## YScAlN3 (space group P3m1)
PBEsol results
elastic constant C33: 428.9 GPa
elastic constant C44: 124.9 GPa
Poisson's ratio (Hill average): 0.248
longitudinal speed of sound in a polycrystal: 8.570 km/s
transverse speed of sound in a polycrystal: 4.959 km/s
elastic Debye temperature: 731.4 K

## Sc2HfN2 (space group R-3m)
rVV10 results
elastic constant C33: 265.8 GPa
elastic constant C44: 13.19 GPa
Poisson's ratio (Hill average): 0.343

## trigonal barium disilicide
r2SCAN results
elastic constant C33: 83.81 GPa
elastic constant C44: 51.62 GPa
Poisson's ratio (Hill average): 0.194
longitudinal speed of sound in a polycrystal: 5.145 km/s
transverse speed of sound in a polycrystal: 3.171 km/s
elastic Debye temperature: 353.9 K
measured: BaSi2 (Pnma): longitudinal speed of sound 4.1 km/s (measured sound velocity), Debye temperature 260 K

## CaGa3Pd2 (space group P6/mmm)
PBEsol results
elastic constant C33: 219.5 GPa
elastic constant C44: 47.02 GPa
Drude plasma energy (mean over directions): 5.780 eV
Drude plasma energy (in the basal plane): 5.695 eV
Drude plasma energy (along c): 5.947 eV
resistivity times mean free path, ρλ (mean over directions): 10.86 10⁻¹⁶ Ω m²

## Al2C2HfSc3 (space group P3m1)
PBEsol results
elastic constant C33: 200.9 GPa
elastic constant C44: 57.24 GPa
Poisson's ratio (Hill average): 0.233
longitudinal speed of sound in a polycrystal: 6.320 km/s
transverse speed of sound in a polycrystal: 3.730 km/s
elastic Debye temperature: 479.2 K

## Sb2TiW5 (space group P-4m2)
PBEsol results
elastic constant C33: 419.4 GPa
elastic constant C44: 94.48 GPa
Poisson's ratio (Hill average): 0.304
longitudinal speed of sound in a polycrystal: 5.032 km/s
transverse speed of sound in a polycrystal: 2.669 km/s
elastic Debye temperature: 349.5 K

## LuRuIrGa2 (space group I-4m2)
PBEsol results
elastic constant C33: 191.3 GPa
elastic constant C44: 8.65 GPa
Drude plasma energy (mean over directions): 2.615 eV
Drude plasma energy (in the basal plane): 2.802 eV
Drude plasma energy (along c): 2.192 eV
resistivity times mean free path, ρλ (mean over directions): 29.03 10⁻¹⁶ Ω m²

## CuY4Zr (space group P4/mmm)
PBEsol results
elastic constant C33: 84.93 GPa
elastic constant C44: 36.44 GPa
Drude plasma energy (mean over directions): 2.957 eV
Drude plasma energy (in the basal plane): 3.363 eV
Drude plasma energy (along c): 1.902 eV
resistivity times mean free path, ρλ (mean over directions): 15.87 10⁻¹⁶ Ω m²

## AsCsK2O4 (space group I-42m)
PBEsol results
elastic constant C33: 36.02 GPa
elastic constant C44: 10.05 GPa
Poisson's ratio (Hill average): 0.366
longitudinal speed of sound in a polycrystal: 3.608 km/s
transverse speed of sound in a polycrystal: 1.657 km/s
elastic Debye temperature: 205.1 K

## CHfNNb (space group I-4m2)
PBEsol results
elastic constant C33: 580.0 GPa
elastic constant C44: 157.3 GPa
Poisson's ratio (Hill average): 0.222
longitudinal speed of sound in a polycrystal: 7.057 km/s
transverse speed of sound in a polycrystal: 4.218 km/s
elastic Debye temperature: 619.1 K

## H2HfTe (space group R3m)
PBEsol results
elastic constant C33: 222.0 GPa
elastic constant C44: 46.26 GPa
Poisson's ratio (Hill average): 0.227
longitudinal speed of sound in a polycrystal: 4.438 km/s
transverse speed of sound in a polycrystal: 2.636 km/s
elastic Debye temperature: 366.7 K

## InO2Y (space group P63/mmc)
PBEsol results
elastic constant C33: 259.5 GPa
elastic constant C44: 25.10 GPa
Poisson's ratio (Hill average): 0.349
longitudinal speed of sound in a polycrystal: 5.206 km/s
transverse speed of sound in a polycrystal: 2.504 km/s
elastic Debye temperature: 328.9 K

## CMoW (space group P-3m1)
PBEsol results
elastic constant C33: 525.6 GPa
elastic constant C44: 148.6 GPa
Drude plasma energy (mean over directions): 5.833 eV
Drude plasma energy (in the basal plane): 5.811 eV
Drude plasma energy (along c): 5.879 eV
resistivity times mean free path, ρλ (mean over directions): 8.966 10⁻¹⁶ Ω m²

## MoRh3Al2 (space group P4/mmm)
BEEF-vdW results
elastic constant C33: 314.6 GPa
elastic constant C44: 142.8 GPa
Poisson's ratio (Hill average): 0.260
longitudinal speed of sound in a polycrystal: 6.415 km/s
transverse speed of sound in a polycrystal: 3.653 km/s
elastic Debye temperature: 500.9 K

## Ga3LaZn2 (space group P6/mmm)
PBEsol results
elastic constant C33: 147.7 GPa
elastic constant C44: 27.58 GPa
Drude plasma energy (mean over directions): 6.197 eV
Drude plasma energy (in the basal plane): 6.252 eV
Drude plasma energy (along c): 6.086 eV
resistivity times mean free path, ρλ (mean over directions): 11.15 10⁻¹⁶ Ω m²

## Ba2Bi2OSr2 (space group I4/mmm)
vdW-DF3-opt1 results
elastic constant C33: 62.07 GPa
elastic constant C44: 19.60 GPa
highest zone-centre vibration of the computed cell: 248.4 cm⁻¹
Poisson's ratio (Hill average): 0.261
longitudinal speed of sound in a polycrystal: 3.345 km/s
transverse speed of sound in a polycrystal: 1.903 km/s

## Al5CuRu4 (space group P4/mmm)
PBEsol results
elastic constant C33: 316.9 GPa
elastic constant C44: 117.8 GPa
Poisson's ratio (Hill average): 0.275
longitudinal speed of sound in a polycrystal: 6.635 km/s
transverse speed of sound in a polycrystal: 3.695 km/s
elastic Debye temperature: 519.2 K

## Ag2PdY3 (space group P-3m1)
PBEsol results
elastic constant C33: 131.9 GPa
elastic constant C44: 28.73 GPa
Drude plasma energy (mean over directions): 4.768 eV
Drude plasma energy (along c): 4.544 eV
resistivity times mean free path, ρλ (mean over directions): 12.62 10⁻¹⁶ Ω m²
resistivity times mean free path, ρλ (in the basal plane): 12.13 10⁻¹⁶ Ω m²

## As2CdMgRb2 (space group P-4m2)
BEEF-vdW results
elastic constant C33: 28.62 GPa
elastic constant C44: 11.09 GPa
Poisson's ratio (Hill average): 0.228
longitudinal speed of sound in a polycrystal: 3.159 km/s
transverse speed of sound in a polycrystal: 1.876 km/s
elastic Debye temperature: 197.5 K

## Lu3S2 (space group R-3m)
PBEsol results
elastic constant C33: 142.6 GPa
elastic constant C44: 62.90 GPa
Poisson's ratio (Hill average): 0.252
longitudinal speed of sound in a polycrystal: 4.077 km/s
transverse speed of sound in a polycrystal: 2.348 km/s
elastic Debye temperature: 280.5 K

## F6InNaTi (space group P312)
HISS results
elastic constant C33: 24.20 GPa
elastic constant C44: 6.76 GPa
Poisson's ratio (Hill average): 0.353
longitudinal speed of sound in a polycrystal: 3.210 km/s
transverse speed of sound in a polycrystal: 1.530 km/s
elastic Debye temperature: 195.8 K

## CdIn2O6Si (space group R3)
PBEsol results
elastic constant C33: 218.6 GPa
elastic constant C44: 48.62 GPa
Poisson's ratio (Hill average): 0.336
longitudinal speed of sound in a polycrystal: 6.063 km/s
transverse speed of sound in a polycrystal: 3.012 km/s
elastic Debye temperature: 446.6 K

## BaLu2Se3 (space group P-3m1)
PBEsol results
elastic constant C33: 97.88 GPa
elastic constant C44: 59.49 GPa
Poisson's ratio (Hill average): 0.277
longitudinal speed of sound in a polycrystal: 3.797 km/s
transverse speed of sound in a polycrystal: 2.107 km/s
elastic Debye temperature: 239.3 K

## GeRu4Si3 (space group R3)
BEEF-vdW results
elastic constant C33: 357.5 GPa
elastic constant C44: 89.10 GPa
Poisson's ratio (Hill average): 0.287
longitudinal speed of sound in a polycrystal: 6.163 km/s
transverse speed of sound in a polycrystal: 3.367 km/s
elastic Debye temperature: 467.8 K